DFT results

With HSE06, we obtain for CaMg2N2 (space group P-3m1) a computed min. direct gap of 3.25 eV. In the lab, CaMg2N2 (P-3m1) shows a band gap of 3.2 eV (trigonal P-3m1, powder, 300 K, diffuse reflectance).

With r2SCAN+U, we obtain for orthorhombic Zn₂Ni₁₁O₁₃ (space group Immm, orthorhombic) a computed min. direct gap of 3.16 eV.

With HSEsol, we obtain for monoclinic AgAuICl (space group Cc, monoclinic) a computed min. direct gap of 3.55 eV, a computed band-gap energy (incl. SOC) of 2.93 eV, a ρ of 6.25 g/cm3 and an energy above the lowest-energy combination of other phases of 45 meV per atom.

Calculations on orthorhombic HgSn₆ (space group Cmcm, orthorhombic) with HSE06 yield a computed min. direct gap of 0.39 eV.